Calculated properties

DFT-r2SCAN gives tetragonal beryllium cadmium sulfide (BeCd₄S₅) [No. 82] ((001) biaxial strain, ε_∥ = +2.25%, ε_⊥ = 0) a calculated minimum direct band gap of 1.879 eV.

r2SCAN+rVV10 predicts that trigonal titanium tin sulfide (TiSn₂S₆) [No. 162] (constrained to the HfSn₂S₆ lattice) has a calculated minimum direct band gap of 0.502 eV.

DFT-HSE06 predicts that tetragonal niobium disulfide [No. 88] has a calculated minimum direct band gap of 0.826 eV.

DFT-HSE06 predicts that Pb5SnSe6 [P-3m1] (+3% biaxial strain in the (11-20) plane, other dimensions held) has a calculated minimum direct band gap of 0.757 eV and a ⟨σ_∥⟩ (tension positive) of 3.155 GPa.

DFT-HSE06 predicts that In5Ga2BN8 [P3m1] has a calculated minimum direct band gap of 0.780 eV.

PBEsol0 predicts that monoclinic lead zirconium oxide (Pb₂Zr₃O₈) [No. 12] has a calculated minimum direct band gap of 5.242 eV.

DFT (LDA) gives pyrite-type GeN₂ (uniaxially strained by -2% along [111]) a calculated minimum direct band gap of 3.268 eV.

GW (G0W0@HSE06) predicts that C6H8Te4 [P1] (at 4 GPa) has a calculated minimum direct band gap of 1.527 eV.

DD-r2SCANH gives monoclinic C₂H₉N₄O₄As [No. 9] (at p = 1 GPa) a calculated minimum direct band gap of 8.505 eV.

SCAN gives CsAsCl6 [F-43m] a calculated minimum direct band gap of 1.205 eV.

N12 gives monoclinic CaBiSe₂Br [No. 12] (ε_biax = -0.75% in the (001) plane) a calculated minimum direct band gap of 1.864 eV.

r2SCAN50 gives triclinic C₁₈H₁₀Cl₂O₂S₂ [No. 2] (at p = 2 GPa) a calculated minimum direct band gap of 4.256 eV. Measurements on C18H10Cl2O2S2 (P-1) at ambient pressure find an optical gap of 2.08 eV (295 K, optical spectroscopy).

HSE12 predicts that tetragonal strontium lead tin telluride (SrPb₂SnTe₄) [No. 123] has a calculated minimum direct band gap of 1.203 eV.

HSEsol predicts that trigonal Fr₄K₂ICl₅ [No. 164] (at p = 6 GPa) has a calculated minimum direct band gap of 4.112 eV.

PBEsol+U+SOC predicts that trigonal magnesium tin chloride (MgSnCl₆) [No. 149] has a calculated minimum direct band gap of 1.776 eV.

HSE06@PBE predicts that orthorhombic indium aluminum arsenide (InAl₂As₃) [No. 44] (uniaxially strained by +1% along [001]) has a calculated minimum direct band gap of 1.764 eV.